First-principles data

DFT-PBE run on Au in Im-3m, (111) surface, 8.6 Å film finished: workfunction = 4.99 eV [lab value: Au (fcc, Fm-3m): work function 5.31 eV ((111) face)]
DFT (LDA) run on (100) Ni4GeSi surface in Pmn2_1, 7.5 Å film finished: workfunction = 5.21 eV
DFT-PBEsol run on (0001) ilmenite-type NiTiO3 surface, 13.6 Å film finished: workfunction = 6.70 eV
DFT-PBEsol run on (100) TiSi surface in Cmmm, 5.4 Å film finished: workfunction = 3.94 eV
DFT-PBE run on (11-20) HfWN2 surface in P-6m2, 4.4 Å film finished: workfunction = 4.00 eV
DFT-r2SCAN run on (001) CoIr2 surface in C2/c, 6.5 Å film (remark: doubtful) finished: workfunction = 5.23 eV
AM05 run on NiCuSb2 in P-3m1, (10-10) surface, 10.5 Å film finished: workfunction = 4.31 eV
PBE+D3 run on SnSb2Te4, neutral Sn monovacancy (V_Sn) in a sheet, 28-atom cell finished: workfunction = 4.86 eV
DFT (LDA) run on Nb in Im-3m, (110) surface, 9.2 Å film finished: workfunction = 4.76 eV [lab value: work function 4.96 eV (single crystal, (110) face, Kelvin probe force spectroscopy)]
DFT-PBE run on (010) W3Mo surface in Cmmm, 4.4 Å film finished: workfunction = 4.66 eV
r2SCAN+D3(BJ)-ATM run on MoPBr in P63mc, sheet, 2 layers (remark: doubtful) finished: workfunction = 5.95 eV
DFT-PBEsol run on CsCl-type CoSi in Pm-3m, (110) surface, 9.7 Å film finished: workfunction = 4.91 eV [lab value: CoSi (P213): work function 4.87 eV (polycrystal)]
RPBE+D3+SOC run on Ag, (0001) slab, about 10 Å thick, with In for the outermost Ag (remark: doubtful) finished: workfunction = 3.67 eV
DFT (LDA) run on (110) TiNbRu2 surface in P4/mmm, 8.7 Å film finished: workfunction = 4.33 eV
DFT-r2SCAN run on AgCu2Sn in Pmn21, (100) surface, 6.7 Å film finished: workfunction = 4.61 eV
rVV10 run on Nb2W2MoS10 in Cm, free-standing 2D crystal, 1 layer finished: workfunction = 5.96 eV